* LaCuSi [P6̄m2]: DFT-r2SCAN atomic volume 21 Å³ per atom [experiment: LaCuSi (P63/mmc): volume 21.41 Å³/atom (diffraction)]